Simulation summary

* zinc pyroarsenate in C2/c, #15: r2SCAN shear modulus 41 GPa, Young's modulus 106 GPa
* SrCu2O2 in I41/amd, (100) surface: r2SCAN ionization energy 3.80 eV
* BaGa2GeSe6 in P1: r²SCAN+rVV10 shear modulus 16 GPa, Young's modulus 42 GPa
* Ba3Nd4O9 in Cc, #9: r2SCAN energy of formation -3.25 eV/atom
* Co3Al2B2(061) surface in Cmmm, #65: r2SCAN adsorption energy of H by r2SCAN -0.476 eV, adsorption energy of CO by r2SCAN -2.08 eV, adsorption energy of H less that of CO by r2SCAN 1.60 eV
* cobalt antimony sulfide in P2_13, #198: r2SCAN volume 16.5 Å³/atom; vs experiment: CoSbS (Pmn21): volume = 17.15 Å³/atom (diffraction)
* Ti3Nb2B6(010) surface in Cmmm, #65, slab: large: r2SCAN adsorption energy of O by r2SCAN -2.183 eV
* YAsP4(100) surface in P2_1/m, #11: the study of adsorption in HSE06+D4 (starting from r²SCAN+rVV10's structures) adsorption energy of S by HSE06+D4 -0.28 eV
* BaPt in P6_3/mmc, #194, neutral Va_{Pt} center, Pt-rich: r2SCAN defect formation energy 2.00 eV
* ScHf5N6 in C2/m, #12: LDA shear modulus 182 GPa, Young's modulus 452 GPa
* CuCd2GaTe4 in Pmn2_1, #31: r²SCAN+rVV10 volume 30.6 Å³/atom
* Ba2BiInS5 in Cmc21, (010) surface: r2SCAN ionization energy 5.79 eV